DFT results

r²SCAN+SOC gives Sc₈Zr₂MgZn (I4/mmm) an enthalpy of formation of -0.04 eV/atom.
HSE12s predicts that Sc3Ni (Immm) has a density of states N(E) averaged over approximately EF ± 0.4 eV of 0.781 states/eV per atom.
rMGGAC predicts that Mg₄SeTe₃ (I4̄2m) (biaxially strained by +0.8% in the (001) plane) has a computed band gap of 3.46 eV.
PET-OMAD-S (machine-learned potential) gives In₅AlAs₆ (Pmm2) a lowest zone-centre optic mode frequency (negative when imaginary) of 39.26 cm^-1, a Tr(κL)/3 at room temperature of 10.30 W m-1 K-1 and a lattice thermal conductivity (κxx + κyy + κzz)/3 at room temperature with one isotope per element of 10.32 W m-1 K-1.
DFT (r2SCAN) gives K₂HSBr (P2₁/m) an electron effective mass of 0.41 m0.
DFT (LDA) predicts that In₂S₂Se (I4₁md) has an enthalpy of formation of -0.53 eV/atom.
DFT-PBEsol predicts that MgV2Ga4 (I4/mmm) has a computed band gap of 0.00 eV.
DFT (r2SCAN) gives Sn₂PbSi₅ (P4̄2m) (ε_[001] = -1.5%, uniaxial) a lowest zone-centre optic mode frequency (negative when imaginary) of 59.30 cm^-1.
hybrid DFT (HSE06) predicts that W2IrRh (Pmm2) has a vt (polycrystal) of 3.051 km/s and a θD from the mean sound velocity of 414.6 K.
DFT-PBEsol predicts that Ba₂GdSbO₆ double perovskite has a V/N of 15.1 Å^3/atom.
DFT (LDA) gives W6IrNi (Pm-3) a density of states N(E) averaged over approximately EF ± 0.2 eV of 1.150 states/eV per atom.
hybrid DFT (HSE06) predicts that NbMoAl6 (P4/mmm) has a density of states N(E) averaged over approximately EF ± 0.2 eV of 0.317 states/eV per atom.
DFT-PBEsol gives CsMgCuSe₂ (Cmme) (remark: without LO-TO splitting) a highest phonon wavenumber at q = 0 (without LO–TO splitting) of 335 cm^-1.
TPSS predicts that Ba₂ZnO₂Cl₂ (C2/m) (remark: doubtful: it includes the strain energy of another functional's geometry) has an enthalpy of formation of -2.32 eV/atom.
rVV10 predicts that AgNCO (Cmcm) ((100) biaxial strain, ε∥ = +2%, ε⊥ = 0) (remark: without LO-TO splitting) has a highest phonon wavenumber at q = 0 (without LO–TO splitting) of 2084 cm^-1.
rVV10 predicts that NbSn₃S₈ (P3̄m1) has a lowest zone-centre optic mode frequency (negative when imaginary) of -88.80 cm^-1.
MACE-MPA-0 (machine-learned potential) gives ScPtNiZn (I4̄m2) a bulk modulus of 145 GPa.
OFR2 gives ScIrSi₃ (I4mm) an enthalpy of formation of -0.61 eV/atom.
DFT (r2SCAN) gives Zn₅S₃SeTe (R3m) a V/N of 21.9 Å^3/atom.
DFT (r2SCAN) predicts that GaBP₂ (Cm) has an average electronic part of the relative permittivity of 9.725 and a zero-frequency electronic refractive index (directional average) of 3.119.
DFT (r2SCAN) gives Y4Co2Pt2BC (I4/mmm) a density of states N(E) averaged over approximately EF ± 0.4 eV of 0.553 states/eV per atom and a highest Gamma-point phonon wavenumber of the calculated cell of 844.8 cm^-1.
GFN1-xTB (tight binding) predicts that beryllium telluride (P4₂/mnm) (ε_[110] = +1%, uniaxial) has a V/N of 22.7 Å^3/atom.
SCAN gives cubic zirconia (Fm3̄m) (remark: doubtful: it includes the strain energy of another functional's geometry) an energy relative to the P21/c phase of 52.06 meV atom⁻¹.
r²SCAN+SOC gives Ta3NbAsBi3 (Cm) a computed band gap of 0.00 eV.
DFT-PBEsol gives Ba3FeBi2O9 (P-3m1) (at 6 GPa) a V/N of 14.1 Å^3/atom.
DFT (r2SCAN) predicts that Li₂AgAsS₄ (I4̄2m) ((100) biaxial strain, ε∥ = +4.5%, ε⊥ = 0) (remark: without LO-TO splitting) has a highest phonon wavenumber at q = 0 (without LO–TO splitting) of 373 cm^-1.
r²SCAN+D3(BJ) gives SrScAgTe₃ (Cmcm) an electron effective mass of 0.68 m0.
PET-OMAD-S (machine-learned potential) gives NiAs-type barium oxide a Tr(κL)/3 at room temperature of 3.882 W m-1 K-1, a phonon thermal conductivity κph in the plane normal to c at room temperature of 3.439 W m-1 K-1, a lattice thermal conductivity in the c direction at room temperature of 4.769 W m-1 K-1 and a lattice thermal conductivity (κxx + κyy + κzz)/3 at room temperature with one isotope per element of 3.890 W m-1 K-1. As measured, BaO (Fm-3m) has a thermal conductivity of 3 W/(m K) (ceramic, 298 K) and a thermal conductivity of 2.3 W/(m K) (300 K).
vdW-DF3-opt2 gives ZnHgS₂ (Pmn2₁) a V/N of 22.5 Å^3/atom.
MACE-MPA-0 (machine-learned potential) gives YAlCO (R-3m) (remark: without LO-TO splitting) a highest phonon wavenumber at q = 0 (without LO–TO splitting) of 653 cm^-1.
DFT-PBEsol predicts that Hf₂CSe (R3̄m) has a bulk modulus of 166 GPa.
hybrid DFT (HSE06) gives magnesium peroxide (Immm) a computed band gap of 3.97 eV. Experimentally, MgO2 (Pa-3) has an optical gap of 4.41 eV (nanostructure, UV-Vis absorption).